Comparing methods with experiment: lattice constant a

Zn2EuSb2 (P-3m1). Calculations give 4.486 Å with PBEsol. Experiment gives 4.487 Å (trigonal, single crystal, single-crystal X-ray diffraction), 4.489 Å (powder, Guinier X-ray diffraction), 4.494 Å (X-ray diffraction) and 4.485 Å (trigonal CaAl2Si2 type, 173 K, single crystal x-ray diffraction).

MgErNi4 (F-43m). Calculations give 6.882 Å with PBEsol. Measurements give 6.963 Å (powder X-ray diffraction).

scheelite-type EuWO4. Calculations give 5.33 Å with PBEsol, 5.426 Å with PBE and 5.262 Å with LDA. Measurements give 5.411 Å (scheelite type).

normal spinel MgIn2S4. Calculations give 10.88 Å with PBE and 10.76 Å with PBEsol. Measurements give 10.708 Å (spinel), 10.687 Å (spinel) and 10.719 Å (spinel).

LuOI (P4/nmm). Calculations give 3.855 Å with r²SCAN+D3(BJ), 3.855 Å with PBE+D3(BJ) and 3.89 Å with rVV10. Measurements give 3.85 Å and 3.858 Å.

zircon ScVO4. Calculations give 6.77 Å with PBEsol, 6.787 Å with HSE06 and 6.798 Å with r2SCAN. In the lab it is 6.779 Å (powder X-ray diffraction) and 6.779 Å (zircon, 300 K, neutron powder diffraction).

Rb2TcF6 (P-3m1). Calculations give 5.94 Å with PBEsol and 5.95 Å with r2SCAN. Measurements give 5.949 Å (200 K, diffraction) and 5.986 Å (K2GeF6 type).

AuCu3-type ThSn3 (Pm-3m). Calculations give 4.743 Å with r2SCAN. Experiment gives 4.719 Å (L1_2), 4.718 Å (compiled from Ferro) and 4.721 Å (diffraction).

antifluorite Rb2O (Fm-3m). Calculations give 6.749 Å with r2SCAN, 6.698 Å with r²SCAN+D3 and 6.766 Å with PBE0. Measurements give 6.742 Å (cubic) and 6.74 Å (fluorite, X-ray diffraction).

Nd3Co11B4 (P6/mmm). Calculations give 5.129 Å with PBE. In the lab it is 5.129 Å (diffraction), 5.14 Å (Ce3Co11B4 type, 298 K) and 5.132 Å (Ce3Co11B4 type, 298 K).

hexagonal Laves phase Be2Re. Calculations give 4.345 Å with PBEsol. Measurements give 4.36 Å (C14), 4.354 Å (MgZn2 type), 4.345 Å (C14) and 4.35 Å (MgZn2 type (C14)).

ThPt2 (I4/mmm). Calculations give 4.18 Å with r2SCAN. Experiment gives 4.157 Å.

MoTlF6 (R-3). Calculations give 6.141 Å with PBEsol. In the lab it is 7.631 Å (powder XRD).

Nowotny chimney-ladder Mn15Si26. Calculations give 5.49 Å with PBE, 5.399 Å with LDA and 5.424 Å with HSE06+D3. In the lab it is 5.525 Å (298 K).

Cr3NAs (I4/mcm). Calculations give 5.309 Å with r2SCAN. Measurements give 5.36 Å (tetragonal antiperovskite).

CuHf2Sb3 (P-4m2). Calculations give 3.92 Å with PBE and 3.904 Å with r2SCAN. In the lab it is 3.922 Å (diffraction).